First-principles data

Q: What does SevenNet-0 (machine-learned potential) give for a neutral S vacancy (site 2 of 4) in Zn3S2Se (space group P3m1, No. 156) (36-atom cell, from the pure elements)?
A: The E_f is 4.0 eV.

Q: What does GGA-PBEsol give for body-centered cubic radium(1 1 0) (7.2 Å film)?
A: The E_surf is 0.3 J/m².

Task: estimate the WC result for a (110)-oriented slab of NaBi (about 12 Å thick ({100} on the underlying cubic axes), with Cd for the outermost Na) (remark: doubtful).
Answer: mean density of states in a window of roughly ±0.2 eV centred on EF 0.350 states/eV per atom

Q: What does PBE+D3(BJ) give for a sheet of Sb2Te3 (space group R-3m) (1 layer)?
A: The EA is 4.1 eV.

Q: What does GGA-PBE give for a neutral Cu vacancy (site 1 of 6) in Cu6SeS5 (space group P3m1) (36-atom cell)?
A: The mean outward relaxation of the nearest neighbours around the defect is -0.094 angstrom and the maximum host-atom displacement Δr_max is 0.121 angstrom.

Q: What does r²SCAN give for a neutral Al-on-Pt antisite defect in Mo6PtAl (space group Pm-3, No. 200) (32-atom cell)?
A: The mean density of states in a window of roughly ±0.4 eV centred on EF is 0.626 states/eV per atom.

Q: What does GGA-PBE give for V substituting for Hf in HfGeO4 (space group Pmn21) (1 in 4)?
A: The calculated largest spacing between adjacent energy levels near the Fermi level is 0.877 eV and the calculated highest occupied to lowest unoccupied eigenvalue gap is 0.293 eV.

Q: What does HSEsol give for Fe substituting for Pt in K2PtS2 (space group C2/m, No. 12) (1 in 7)?
A: The calculated largest spacing between adjacent energy levels near the Fermi level is 2.537 eV, the calculated highest occupied to lowest unoccupied eigenvalue gap is 2.537 eV, the cell spin magnetic moment is 2 μB and the max. atomic spin moment ms is 2.005 μB.

Task: estimate the PBE+D4 result for a 2D slab of In2Ga2SeS3 (remark: doubtful).
Answer: EA 4.3 eV

Q: What does r²SCAN give for KNaH2Se2 (space group Pm, No. 6)?
A: The average electron effective mass is 0.33 m_0.

Q: What does HSE06@PBE give for Se substituting for S in Ga2CS (space group R3m, No. 160) (1 in 7)?
A: The calculated largest spacing between adjacent energy levels near the Fermi level is 1.659 eV and the calculated highest occupied to lowest unoccupied eigenvalue gap is 1.659 eV.

Q: What does vdW-DF give for silver (space group Fm-3m, No. 225)?
A: The atomic volume is 19 Å³/atom.
In experiments on it, the volume is 17.06 Å³/atom (diffraction).

Task: estimate the GGA-PBE result for As substituting for Ge (site 2 of 6) in Ge3Si (space group P3m1) (16.7% As).
Answer: calculated highest occupied to lowest unoccupied eigenvalue gap 0.000 eV

Q: What does GGA-PBEsol give for Zr2NbCN2 (space group Cm, No. 8)?
A: The unit-cell parameter a is 10.58 angstrom, the b-axis lattice constant is 5.992 angstrom, the c-axis lattice parameter is 5.495 angstrom, the crystallographic density Dx is 6.975 g/cm³, the average nearest-neighbour interatomic distance is 2.167 angstrom and the lattice parameter β (conventional cell) is 120.5 degrees.

Task: estimate the HSE06@PBE result for K4PtPd(11-20) (space group R-3m, No. 166) (10.7 Å film).
Answer: IP 3.2 eV

Task: estimate the RPBE result for zirconium diphosphide(0 1 0) (space group Pnma, No. 62) (3.5 Å film).
Answer: work function φ 4.2 eV

Task: estimate the PBE+D3(BJ) result for RbLaCl4(11-20) (space group R-3m, No. 166) (7.6 Å film).
Answer: EA 2.8 eV

Q: What does DFT-LDA give for a 2D slab of Zn6P3I2Cl (remark: doubtful)?
A: The EA is 3.3 eV.

Task: estimate the GGA-PBE result for neutral interstitial P in marcasite-type ruthenium diphosphide (space group Pnnm, No. 58) (24-atom cell, Ru-rich).
Answer: E_f 5.6 eV

Q: What does r²SCAN give for TaW(0 1 0) (space group Cmme, No. 67) (9.2 Å film)?
A: The work function φ is 4.9 eV.

Q: What does rVV10 give for orthorhombic germanium monosulfide (remark: doubtful)?
A: The average electron effective mass is 0.32 m_0.

Task: estimate the PBE+D3(BJ) result for a 2D slab of ordered Cd0.5Mg0.5Cl2 (space group C2/m, No. 12) (1 layer).
Answer: average electron effective mass 0.48 m_0

Q: What does revPBE give for a 2D slab of tin ditelluride?
A: The mean density of states in a window of roughly ±0.4 eV centred on EF is 0.464 states/eV per atom.

Task: estimate the DFT-LDA result for wurtzite gallium nitride(10-10) (space group P63mc, No. 186) (5.6 Å film).
Answer: EA 4.2 eV
As measured, it has an electron affinity of 4.06 eV ((10-10) face, scanning tunnelling spectroscopy in vacuum).

Q: What does r²SCAN give for PbSiC2 (space group P3m1)?
A: The unit-cell parameter a is 3.395 angstrom and the c-axis lattice parameter is 16.97 angstrom.

Task: estimate the GW (G0W0@PBE) result for zinc-blende GaP (space group F-43m).
Answer: calculated VBM–CBM gap 2.1 eV
As measured, it has a band gap of 2.3 eV (p-type).

Q: What does r2SCAN+rVV10 give for LaRhGe3(1 0 0) (space group I4mm, No. 107) (4.4 Å film)?
A: The mean density of states in a window of roughly ±0.2 eV centred on EF is 0.645 states/eV per atom.

Task: estimate the rev-vdW-DF2 result for a neutral S vacancy (site 2 of 4) in ordered Mo0.75W0.25S2 (space group Imm2, No. 44) (24-atom cell).
Answer: calculated highest occupied to lowest unoccupied eigenvalue gap 0.194 eV

Q: What does GGA-PBEsol give for marcasite iron ditelluride?
A: The mean density of states in a window of roughly ±0.4 eV centred on EF is 0.337 states/eV per atom.

Q: What does GGA-PBEsol give for a Ga substitutional in diamond-cubic germanium (1 in 32) (remark: doubtful: it includes the strain energy of another functional's geometry)?
A: The ΔE_sub is 0.0 eV.

Task: estimate the PET-OMAD-S+D3(BJ) (machine-learned potential) result for ordered In0.5Ga0.5S (space group R3m, No. 160).
Answer: second-order elastic constant C44 14.39 GPa and Poisson's ratio νH in the Hill approximation 0.273

Q: What does PET-MAD-S 1.6 (machine-learned potential) give for YPt2Si2 (space group P4/nmm, No. 129)?
A: The atomic volume is 17 Å³/atom.